Task: estimate the r2SCAN result for the (001) surface of Ag2GeS3 (P21/c).
Answer: specific surface energy 0.21 J/m^2

Task: estimate the phonons alone in r²SCAN, at 300 K result for tetragonal ZrCuGe₂ (P4/nmm).
Answer: r2SCAN electron mean free path at room temperature, including any spin-orbit correction 6.7 nm and ρph(300 K) from r2SCAN with any SOC correction 23.84 μΩ-cm

Task: estimate the HSE06 result for KPt4O8 (C2/m).
Answer: calculated smallest direct gap 2.14 eV, mass per unit volume 7.17 g cm⁻³ and energy above the lowest-energy combination of other phases 23 meV atom⁻¹

Task: estimate the G0W0 from r²SCAN, before the exciton result for orthorhombic tellurium dioxide (TeO₂) (P2₁2₁2₁).
Answer: calculated QP gap Eg (G₀W₀, no e–h interaction) 4.73 eV

Task: estimate the r²SCAN+rVV10 result for tetragonal Zr₄TaC₄ (I4/m).
Answer: mass per unit volume 7.86 g cm⁻³, energy above the lowest-energy combination of other phases 75 meV atom⁻¹, cohesive energy of the solid 7.90 eV per atom and density of states at the Fermi level 0.44 per eV per atom

Task: estimate the HSE06 result for CuAlSeS (I212121).
Answer: net magnetic moment μ 0.00 μ_B/atom

Task: estimate the r2SCAN result for monoclinic La₅Ru₂ (C2/c).
Answer: bulk elastic modulus 40 GPa

Q: What does r²SCAN+rVV10 give for tetragonal TiSn₂O₆ (P4₂/mnm)?
A: The mass per unit volume is 6.14 g cm⁻³, the energy above the lowest-energy combination of other phases is 31 meV atom⁻¹ and the cohesive energy of the solid is 5.61 eV per atom.

Q: What does phonons at Γ and the response to a field (r²SCAN) give for CdGeN2 (Pna21)?
A: The ε_static as supplied to AMSET is 11.4 and the effective polar optical phonon energy ħω_po is 69 meV.

Q: What does r2SCAN give for a (001)-oriented surface of monoclinic Ba₂GeAs₂ (P2₁/c)?
A: The specific surface energy is 0.51 J/m^2.

Q: What does r²SCAN+U give for a (101̄)-oriented surface of monoclinic Na₂Ni₃O₆ (C2/m)?
A: The specific surface energy is 0.72 J/m^2.

Task: estimate the r2SCAN result for a (001)-oriented surface of monoclinic Pr₄Ni₃C₅ (C2/m) (spin polarization neglected).
Answer: specific surface energy 1.24 J/m^2

Q: What does r2SCAN give for monoclinic Sc₅Se₆ (C2/m)?
A: The coherence length ξ of the defect-free superconductor calculated with the r2SCAN functional is 2063 nm, the London magnetic penetration depth of the defect-free crystal from r2SCAN is 59 nm, the λ⟨ω²⟩ (r2SCAN) is 168 meV² and the α²F-weighted log-average phonon energy from r2SCAN is 18.8 meV.

Q: What does r2SCAN give for monoclinic CaWN₃ (C2/m)?
A: The modulus of rigidity (G) is 43 GPa and the Young's modulus E is 116 GPa.

Q: What does strained cells' levels (r²SCAN, without spin-orbit coupling) give for ordered chalcopyrite zinc tin phosphide (temperature: 600, bands: hse06, carriers: electrons, doping: 19)?
A: The CBM deformation potential E_def is 6.4 eV.

Task: estimate the PBEsol result for a (100)-oriented surface of cubic V₃Fe (Pm3̄n) (spin polarization neglected).
Answer: specific surface energy 3.28 J/m^2

Q: What does r2SCAN give for a (211)-oriented surface of cubic Y₂Co₂O₇ (Fd3̄m) (remark: may be polar)?
A: The specific surface energy is 1.61 J/m^2.

Task: estimate the PBEsol result for orthorhombic Ba₂Bi₃ (Immm).
Answer: modulus of rigidity (G) 17 GPa and Young's modulus E 45 GPa

Task: estimate the r²SCANh result for ilmenite-type ZnGeO3 (R-3).
Answer: electronic part of the relative permittivity (εel) 3.81, lowest optical phonon frequency at Γ 136 1/cm and highest phonon frequency at Γ with the non-analytical term correction 729 1/cm

Q: What does r2SCAN give for orthorhombic Pd₅Al₂ (Cccm)?
A: The mass per unit volume is 9.43 g cm⁻³, the energy above the lowest-energy combination of other phases is 52 meV atom⁻¹, the cohesive energy of the solid is 4.63 eV per atom and the density of states at the Fermi level is 0.27 per eV per atom.

Q: What does r²SCAN+U give for Li4Co3Fe(PO4)4 (Pm)?
A: The atomic volume is 10.2 Å³ per atom.

Task: estimate the r2SCAN result for hetaerolite (zinc manganite).
Answer: direction-averaged CLTE at room temperature (full QHA with r2SCAN) 7.8 ×10⁻⁶ K⁻¹ and absolute ratio of negative- to positive-Grüneisen mode contributions to thermal expansion at room temperature, calculated with r²SCAN 1 %

Q: What does r2SCAN give for rhombohedral RbLaS₂ (R3̄m)?
A: The atomic volume is 30.9 Å³ per atom.
Experimentally, it has a volume of 30.54 Å³/atom (293 K, diffraction).

Task: estimate the r²SCAN+rVV10 result for the (011) surface of SrWN3 (P21/c) (remark: perhaps lowered by a distortion).
Answer: specific surface energy 1.21 J/m^2